Calculated properties

* BePbN$_2$ (space group No. 122): HSE06 volume 11.7 Å³ per atom
* La$_3$YLu$_2$Se$_3$S$_3$ (space group No. 8): BEEF-vdW volume 24.5 Å³ per atom
* ZnCd5Se6 (space group P31m): PET-OMat-S (machine-learned potential) volume 28.8 Å³ per atom
* Na$_2$CuAg$_3$Cl$_6$ (space group No. 5): PBEsol volume 25.0 Å³ per atom
* ordered Ba$_{0.25}$Sr$_{0.75}$NiSi (space group No. 107), under an applied pressure of 2 GPa: r²SCAN+SOC volume 22.8 Å³ per atom
* A15 Ta$_3$Pt: MS2 volume 16.9 Å³ per atom
* Si$_5$C$_3$ (space group No. 160), +1% axial strain in the [0001] direction: r²SCAN+D3(BJ)-ATM volume 12.4 Å³ per atom
* SrLaCuGa (space group No. 216): MS-B86bl volume 26.7 Å³ per atom
* fluorite-type barium bromide: MS-B86bl volume 40.3 Å³ per atom [measured: BaBr2 (Pnma): volume 33.90 Å³/atom (diffraction)]
* ScGaTe$_3$ (space group No. 36): rVV10 volume 32.0 Å³ per atom
* SrZn$_2$F$_6$ (space group No. 162): r2SCAN volume 14.1 Å³ per atom
* Ta$_2$Fe$_3$Ni (space group No. 166): EAM (force field) volume 13.0 Å³ per atom
* Sc$_2$YAlN$_4$ (space group No. 156): SevenNet-l3i5 (machine-learned potential) volume 14.2 Å³ per atom
* copper dialuminide (space group No. 11): rVV10 volume 14.7 Å³ per atom [measured: CuAl2 (I4/mcm): volume 14.96 Å³/atom (diffraction)]
* Ti$_2$TaS$_5$Se (space group No. 156), under an applied pressure of 1.5 GPa: r²SCAN+D3(BJ) volume 18.9 Å³ per atom
* LuSc$_3$N$_4$ (space group No. 187): MS2 volume 14.0 Å³ per atom